Calculated properties

Q: What does PBE give for Hg2SeTe (P-4m2) (-1.5% uniaxial strain along [001])?
A: The lattice constant a is 4.603 Å, the lattice parameter c is 6.341 Å, the theoretical density is 7.511 g/cm³, the average nearest-neighbor distance is 2.770 Å, the minimum distance from Hg to its nearest neighbors is 2.744 Å and the longest Hg bond length in the first coordination shell is 2.847 Å.

Task: estimate the r2SCAN result for a sheet of Sc2Ge2S5.
Answer: lattice constant a 3.775 Å, average nearest-neighbor distance 2.597 Å and distance between the outermost atomic planes 12.12 Å

Q: What does PBE give for monoclinic Ga<sub>3</sub>AlIn<sub>4</sub>N<sub>7</sub>P (Pm)?
A: The lattice constant a is 8.131 Å, the lattice parameter b is 3.456 Å, the lattice parameter c is 8.346 Å, the theoretical density is 5.845 g/cm³, the average nearest-neighbor distance is 2.044 Å and the angle between the a and c axes of the conventional cell is 92.92 deg.

Measurements on unstrained AlSb (F-43m) find a = 6.14 Å (300 K). Measurements on unstrained AlSb (zincblende, F-43m) find a density of 4.3 g/cm³ (300 K).
Q: What does PBEsol give for AlSb (F-43m) (+4.5% biaxial strain in the (111) plane)?
A: The lattice constant a is 6.308 Å, the theoretical density is 3.948 g/cm³, the average nearest-neighbor distance is 2.677 Å, the minimum distance from Sb to its nearest neighbors is 2.677 Å, the longest Sb bond length in the first coordination shell is 2.751 Å and the out-of-plane strain normal to (111) is -2.362 %.

Task: estimate the r2SCAN+D3(BJ) result for hexagonal AlB<sub>3</sub>N<sub>4</sub> (P-6m2) (under 6 GPa).
Answer: lattice constant a 2.679 Å, lattice parameter c 12.16 Å, theoretical density 2.536 g/cm³, average nearest-neighbor distance 1.547 Å, minimum distance from B to its nearest neighbors 1.547 Å and longest B bond length in the first coordination shell 1.547 Å

Task: estimate the PBEsol result for tetragonal BiCuK<sub>2</sub>F<sub>6</sub> (P4/mmm).
Answer: lattice constant a 4.439 Å, lattice parameter c 9.193 Å, theoretical density 4.259 g/cm³ and average nearest-neighbor distance 2.326 Å

Q: What does r2SCAN give for SnSi7C8 (R3m)?
A: The lattice constant a is 3.139 Å, the lattice parameter c is 61.89 Å, the theoretical density is 3.880 g/cm³ and the average nearest-neighbor distance is 1.893 Å.

Measurements on Ge3N4 (phase not stated) find a density of 5.25 g/cm³ (300 K).
Task: estimate the PBEsol result for cubic germanium nitride (I-43d).
Answer: lattice constant a 6.811 Å, theoretical density 5.758 g/cm³ and average nearest-neighbor distance 1.849 Å

As measured, Cr3Ir (Pm-3n) has a = 4.668 Å (A15).
Q: What does r2SCAN give for Cr3Ir (Pm-3n)?
A: The lattice constant a is 4.605 Å, the theoretical density is 11.84 g/cm³, the average nearest-neighbor distance is 2.371 Å, the minimum distance from Cr to its nearest neighbors is 2.303 Å and the longest Cr bond length in the first coordination shell is 2.820 Å.

When ZrSi (Cmcm) is measured, a = 3.764, b = 9.917, c = 3.748 Å (diffraction, on the paper's own axes). When ZrSi (phase not stated) is measured, the density is 5.65 g/cm³ (X-ray density).
Q: What does PBE give for β-ZrSi (Cmcm)?
A: The lattice constant a is 3.775 Å, the lattice parameter b is 9.959 Å, the lattice parameter c is 3.766 Å, the theoretical density is 5.598 g/cm³, the average nearest-neighbor distance is 2.599 Å and the minimum distance from Zr to its nearest neighbors is 2.747 Å.

Q: What does r2SCAN give for Sr2ZrTiO6 (I4/m)?
A: The lattice constant a is 5.651 Å, the lattice parameter c is 8.113 Å, the theoretical density is 5.260 g/cm³, the average nearest-neighbor distance is 2.111 Å, the minimum distance from Ti to its nearest neighbors is 1.967 Å and the longest Ti bond length in the first coordination shell is 1.971 Å.

Measurements on unstrained HfSiO4 (hafnon, I41/amd) find a density of 6.97 g/cm³ (calculated from X-ray cell, synthetic).
Task: estimate the PBE result for cubic hafnium silicate (F-43m) ((111)-plane biaxial strain: -1%).
Answer: lattice constant a 8.223 Å, theoretical density 3.233 g/cm³, average nearest-neighbor distance 1.679 Å, minimum distance from O to its nearest neighbors 1.629 Å, longest O bond length in the first coordination shell 1.631 Å and out-of-plane strain normal to (111) 1.210 %

Q: What does PBE+D3(BJ) give for trigonal Mo<sub>2</sub>WNbSe<sub>8</sub> (P3m1) (under 6 GPa)?
A: The lattice constant a is 3.250 Å, the lattice parameter c is 24.18 Å, the theoretical density is 8.259 g/cm³ and the average nearest-neighbor distance is 2.522 Å.

As measured, MnCuO2 (crednerite, C2/m) at ambient pressure has a density of 5.34 g/cm³.
Q: What does PBE give for tetragonal MnCuO<sub>2</sub> (P4/mmm) (under 3 GPa)?
A: The lattice constant a is 2.909 Å, the lattice parameter c is 4.821 Å, the theoretical density is 6.127 g/cm³, the average nearest-neighbor distance is 2.057 Å, the minimum distance from Cu to its nearest neighbors is 2.057 Å and the longest Cu bond length in the first coordination shell is 2.057 Å.

Q: What does PBE give for Ca2TiSnO6 (Amm2)?
A: The lattice constant a is 3.772 Å, the lattice parameter b is 7.631 Å, the lattice parameter c is 9.691 Å, the theoretical density is 4.080 g/cm³ and the average nearest-neighbor distance is 2.005 Å.

Q: What does r2SCAN give for monoclinic Cu<sub>5</sub>Ni (C2/m) ((001)-plane biaxial strain: +2%)?
A: The lattice constant a is 4.442 Å, the lattice parameter b is 7.705 Å, the lattice parameter c is 4.307 Å, the theoretical density is 9.018 g/cm³, the average nearest-neighbor distance is 2.504 Å and the minimum distance from Ni to its nearest neighbors is 2.500 Å.

Task: estimate the PBE result for orthorhombic Zr<sub>3</sub>N<sub>2</sub>O<sub>3</sub> (Cmcm) (under 6 GPa) (remark: doubtful).
Answer: lattice constant a 4.024 Å, lattice parameter b 10.57 Å and lattice parameter c 10.56 Å

As measured, Na2CO3 (P63/mmc) has a = 5.22, c = 6.75 Å (α, Na2SO4(I) type, high-temperature hexagonal phase). As measured, Na2CO3 (C2/m) has a density of 2.533 g/cm³ (given as specific gravity).
Task: estimate the PBE result for hexagonal sodium carbonate.
Answer: lattice constant a 5.273 Å, lattice parameter c 6.344 Å, theoretical density 2.304 g/cm³, average nearest-neighbor distance 1.699 Å, minimum distance from C to its nearest neighbors 1.297 Å and longest C bond length in the first coordination shell 1.297 Å

Task: estimate the rev-vdW-DF2 result for trigonal GeBi<sub>3</sub>SbS<sub>7</sub> (P3m1) ((0001)-plane biaxial strain: -2%).
Answer: lattice constant a 3.894 Å, lattice parameter c 22.07 Å, theoretical density 5.991 g/cm³, average nearest-neighbor distance 2.730 Å, minimum distance from Sb to its nearest neighbors 2.671 Å and longest Sb bond length in the first coordination shell 2.901 Å

Experimentally, GaP (F-43m) has a density of 4.1 g/cm³. Experimentally, GaP (P63mc) has a = 3.842, c = 6.335 Å (nanostructure, synchrotron X-ray diffraction).
Q: What does PBEsol give for wurtzite GaP (P63mc)?
A: The lattice constant a is 3.831 Å, the lattice parameter c is 6.315 Å, the theoretical density is 4.167 g/cm³, the average nearest-neighbor distance is 2.351 Å, the minimum distance from P to its nearest neighbors is 2.351 Å and the longest P bond length in the first coordination shell is 2.361 Å.

Task: estimate the PBE result for CuIn2Al3O8 (Cm) (+1.6% biaxial strain in the (001) plane).
Answer: lattice constant a 17.38 Å, lattice parameter b 3.322 Å, lattice parameter c 5.652 Å, theoretical density 5.139 g/cm³, average nearest-neighbor distance 1.913 Å and minimum distance from In to its nearest neighbors 2.132 Å

Task: estimate the PBEsol result for rhombohedral Sn<sub>2</sub>ZnCdO<sub>6</sub> (R3) ((0001)-plane biaxial strain: -0.5%).
Answer: lattice constant a 5.388 Å, lattice parameter c 14.49 Å, theoretical density 6.991 g/cm³, average nearest-neighbor distance 2.061 Å, minimum distance from O to its nearest neighbors 2.039 Å and longest O bond length in the first coordination shell 2.286 Å

Q: What does r2SCAN give for orthorhombic TiTaHfO<sub>6</sub> (Imm2)?
A: The lattice constant a is 3.519 Å, the lattice parameter b is 4.960 Å, the lattice parameter c is 10.47 Å, the theoretical density is 9.147 g/cm³ and the average nearest-neighbor distance is 2.109 Å.

Q: What does PBE+D3(BJ) give for trigonal SnWS<sub>3</sub>Se (P3m1)?
A: The lattice constant a is 3.356 Å, the lattice parameter c is 12.46 Å, the theoretical density is 6.528 g/cm³, the average nearest-neighbor distance is 2.530 Å, the minimum distance from W to its nearest neighbors is 2.454 Å and the longest W bond length in the first coordination shell is 2.456 Å.

As measured, Zn2Ti (P63/mmc) has a = 5.074, c = 8.227 Å (hexagonal).
Q: What does PBEsol give for C14 Zn<sub>2</sub>Ti?
A: The lattice constant a is 4.982 Å, the lattice parameter c is 8.021 Å, the theoretical density is 6.881 g/cm³, the average nearest-neighbor distance is 2.586 Å, the minimum distance from Ti to its nearest neighbors is 2.894 Å and the longest Ti bond length in the first coordination shell is 3.068 Å.

Task: estimate the PBE result for hexagonal W<sub>2</sub>TaN<sub>3</sub> (P-6m2) ((0001)-plane biaxial strain: +2%).
Answer: lattice constant a 2.957 Å, lattice parameter c 8.554 Å, theoretical density 15.14 g/cm³, average nearest-neighbor distance 2.219 Å, minimum distance from Ta to its nearest neighbors 2.240 Å and longest Ta bond length in the first coordination shell 2.240 Å

Q: What does PBEsol give for hexagonal Pt<sub>2</sub>Mn<sub>3</sub>W<sub>3</sub> (P-6m2) ((11-20)-plane biaxial strain: +1.5%)?
A: The lattice constant a is 5.514 Å, the lattice parameter c is 4.300 Å, the theoretical density is 16.46 g/cm³, the average nearest-neighbor distance is 2.580 Å, the minimum distance from Mn to its nearest neighbors is 2.477 Å and the longest Mn bond length in the first coordination shell is 3.012 Å.

Task: estimate the PBE+D3(BJ) result for monoclinic Mo<sub>4</sub>S<sub>3</sub>Se<sub>3</sub>Te<sub>2</sub> (Pm) ((001)-plane biaxial strain: -3%).
Answer: lattice constant a 5.498 Å, lattice parameter b 3.184 Å, lattice parameter c 12.94 Å, theoretical density 7.130 g/cm³, average nearest-neighbor distance 2.468 Å and minimum distance from Te to its nearest neighbors 2.693 Å

Q: What does PBEsol give for orthorhombic ordered Sn<sub>0.5</sub>Ge<sub>0.5</sub>O<sub>2</sub> (Pmn2<sub>1</sub>)?
A: The lattice constant a is 3.066 Å, the lattice parameter b is 9.233 Å, the lattice parameter c is 4.575 Å, the theoretical density is 6.548 g/cm³, the average nearest-neighbor distance is 1.941 Å and the minimum distance from Sn to its nearest neighbors is 2.028 Å.

Experimentally, SrZrO3 (cubic perovskite, Pm-3m) at ambient pressure has a = 4.154 Å (high-temperature phase, stable above 1360 K). Experimentally, SrZrO3 (cubic, Pm-3m) at ambient pressure has a density of 5.48 g/cm³ (theoretical density).
Q: What does PBE give for cubic SrZrO3 (Pm-3m) (at 7.5 GPa)?
A: The lattice constant a is 4.113 Å, the theoretical density is 5.412 g/cm³ and the average nearest-neighbor distance is 2.227 Å.

As measured, TaSe2 (R3m) has a = 3.435 Å (3R) and a density of 8.6 g/cm³ (3R).
Task: estimate the r2SCAN+D3(BJ) result for 3R-tantalum diselenide.
Answer: lattice constant a 3.450 Å, lattice parameter c 19.30 Å, theoretical density 8.487 g/cm³, average nearest-neighbor distance 2.593 Å and closest interatomic contact involving tantalum 2.592 Å

Task: estimate the PBEsol result for rhombohedral AlInO<sub>3</sub> (R32).
Answer: lattice constant a 5.192 Å, lattice parameter c 13.61 Å, theoretical density 5.952 g/cm³ and average nearest-neighbor distance 1.973 Å